Simulation summary

TaNbCu3Al3 [P4mm], +3% biaxial strain in the (001) plane, other dimensions held | r2SCAN | lowest optical phonon at the zone centre (negative if imaginary) 104.5 cm⁻¹
ordered Mg0.5Zn0.5Sr [Fm-3m] | HISS | bulk modulus 21 GPa
PtRhCu6 [P4/mmm] | MACE-MPA-0 (machine-learned potential) | elastic constant C44 90.75 GPa | Poisson's ratio (Hill average) 0.333 | longitudinal speed of sound in a polycrystal 4.487 km/s | transverse speed of sound in a polycrystal 2.244 km/s | elastic Debye temperature 320.1 K
K2GeH6 [P-3m1] | PET-OMat-S+D3(BJ) (machine-learned potential) | formation energy -0.09 eV/atom
BaPt2Zn2 [I4/mmm], at 3 GPa | HSE06 (remark: without LO-TO splitting) | highest zone-center phonon frequency 176 cm-1
AlB2-type CaSi2 [P6/mmm], at 5 GPa | LDA | volume 18.1 Å³/atom; vs lab value: CaSi2 (P-3m1) at ambient pressure: volume 22.25 Å³/atom (diffraction)
Ag2NaInBr4 [P2/m], on the lattice of K2NaInBr4 | r2SCAN | computed smallest direct gap 2.698 eV
Ru2PtNi [Cmmm], +1.6% biaxial strain in the (100) plane | r2SCAN | volume 13.6 Å³/atom